DFT results

fluorite-type Ga2Au by PBE+D3 => formation energy from the elements -0.21 eV per atom
L21 GaMnNi2 by PBE0 => formation energy from the elements -0.49 eV per atom; vs measured: formation enthalpy -119.2 kJ/mol (298 K, direct reaction calorimetry)
AgTaO3 [R3c] by r²SCAN0 => formation energy from the elements -2.29 eV per atom
stannite-type ZnCu2GeSe4 by PBE0 => formation energy from the elements -0.50 eV per atom
gamma-CuTi-type AgTi by r²SCAN+rVV10 => formation energy from the elements -0.06 eV per atom; vs measured: formation enthalpy -3.199 kJ/mol (powder, direct synthesis calorimetry)
alpha-BeCl2 [Ibam] by r²SCAN+rVV10 => formation energy from the elements -1.69 eV per atom; vs measured: formation enthalpy -494 kJ/mol (SiS2 type)
K2FeGe3Se8 [P21] by r²SCAN+D4 => formation energy from the elements -0.65 eV per atom
cementite-type Pd3Si by r²SCAN-L => formation energy from the elements -0.53 eV per atom; vs measured: formation enthalpy -253 kJ/mol (298 K)
trirutile-type Ta2NiO6 by DFT-r2SCAN => formation energy from the elements -2.70 eV per atom
Ba2YInSe5 [Cmc21] by DFT-PBEsol => formation energy from the elements -1.66 eV per atom
beta-K3AlF6 [I4/m] by DFT-PBE => formation energy from the elements -3.16 eV per atom; vs measured: K3AlF6 (I41/a): formation enthalpy -795 kcal/mol (298 K)
Fe2LuO4 [R-3m, No. 166] by revPBE => formation energy from the elements -1.88 eV per atom
GaCr2C [P6_3/mmc, No. 194] by rev-vdW-DF2 => formation energy from the elements -0.17 eV per atom
Zr5Pb3 [P63/mcm] by DFT-HSE06 => formation energy from the elements -0.39 eV per atom; vs measured: formation enthalpy -404.8 kJ/mol (high-temperature direct synthesis calorimetry)
CoP2 [P2_1/c, No. 14] by DFT-r2SCAN => formation energy from the elements -0.52 eV per atom
Cs2In2Te6O16 [P-1, No. 2] by BLYP => formation energy from the elements -1.25 eV per atom
nichromite (Cr2NiO4) by DFT-HSE06 => formation energy from the elements -2.10 eV per atom; vs measured: formation enthalpy -1375.7 kJ/mol (cubic, 298 K)
alpha-GeSe by vdW-DF3-opt2 => formation energy from the elements -0.25 eV per atom; vs measured: formation enthalpy -50.3 kJ/mol (298.15 K)
UN [Fm-3m] by DFT (LDA) => formation energy from the elements -1.47 eV per atom; vs measured: formation enthalpy -290 kJ/mol, or -1.503 eV/atom (298 K, recommended weighted average, calorimetry)
AgTi2 [I4/mmm, No. 139] by r²SCAN+D3 => formation energy from the elements -0.04 eV per atom; vs measured: formation enthalpy -6.901 kJ/mol (powder, direct synthesis calorimetry)
WTe2 [Pmn21] by optB88-vdW => formation energy from the elements -0.07 eV per atom; vs measured: formation enthalpy -38 kJ/mol (single crystal, 298.15 K, fluorine combustion calorimetry)
ZrSiS [P4/nmm, No. 129] by BLYP => formation energy from the elements -1.08 eV per atom
NaInTe2O6 [Pbca, No. 61] by PBE+D3 => formation energy from the elements -1.36 eV per atom
cotunnite-type PbBr2 [Pnma] by revPBE+D3 => formation energy from the elements -0.94 eV per atom; vs measured: formation enthalpy -278.9 kJ/mol (298 K)